DFT results

compound; symmetry; case; observed; functional; remark; result
tetragonal ordered K0.5Rb0.5AgSe; P4mm; -; -; DFT (LDA); doubtful: it includes the strain energy of another functional's geometry; ΔH_mix relative to KAgSe (P4/nmm) and RbAgSe (P4/nmm) 3.710 meV/atom
LaTiPt2Ge2; P-3m1; -; -; DFT-PBEsol; without LO-TO splitting; highest phonon wavenumber at q = 0 (without LO–TO splitting) 229 1/cm
orthorhombic ordered Mg0.25Hg0.25Zn0.5O; Pmm2; -; -; DD-RSH-CAM; -; theoretical band-gap energy 2.29 eV
rhombohedral As2Na4Sr; R-3m; -; -; r2SCAN+SOC; -; V/N 25.4 Å^3/atom
monoclinic BrH4ILiNaO2; Pm; at 4 GPa; -; r2SCAN+D3(BJ); -; static relative permittivity 6.7
monoclinic AgCuGa2O4; P2/m; -; -; DFT-r2SCAN; -; "transverse sound velocity v_t of the polycrystalline aggregate 2.918 km/s; Debye temperature from elastic constants 432.4 K"
CoPt3; Pm-3m; +3% biaxial strain in the (001) plane; unstrained CoPt3 (Pm-3m): volume 14.06 Å³/atom (diffraction); PET-OMat-S (machine-learned potential); -; V/N 15.0 Å^3/atom
monoclinic ordered PbSnTe0.5S0.5Se; Pm; -; -; DFT-r2SCAN; -; heat of formation -0.49 eV/atom
orthorhombic CaFH3K2; Immm; +1% biaxial strain in the (001) plane; -; DFT-r2SCAN; without LO-TO splitting; highest phonon wavenumber at q = 0 (without LO–TO splitting) 1234 1/cm
tetragonal ordered Cs0.5Na0.5MgAs; P4mm; -; -; DFT-HSE06; -; theoretical lowest direct bandgap 1.479 eV
tetragonal Ag2Ba4CCo2N; I4/mmm; -; -; DFT-PBEsol; -; V/N 23.3 Å^3/atom
tetragonal AgTi2; I4/mmm; -; -; HSE12s; -; V/N 17.1 Å^3/atom
trigonal ordered Hg0.25Mg0.75S0.5Te0.5; P3m1; -; -; DFT-r2SCAN; -; hole eff. mass (directional harmonic avg.) 0.296 m_e
triclinic BiF4O4P3; P1; -; -; HSE06+D3(BJ); -; heat of formation -1.93 eV/atom
monoclinic NiS4Sc2; C2/m; -; -; rVV10; not the ground state; "crystal density 3.361 g/cc; average distance from each atom to its closest neighbor 2.484 Å; lattice constant a 6.382 Å; cell length b 3.687 Å; unit-cell parameter c 11.82 Å; angle between the a and c axes of the conventional cell 100.4 deg"
hexagonal Al2O3; P63/mmc; -; Al2O3 (α, R-3c): formation enthalpy -1669.8 kJ/mol (298 K); MS-PBEl; -; heat of formation -2.92 eV/atom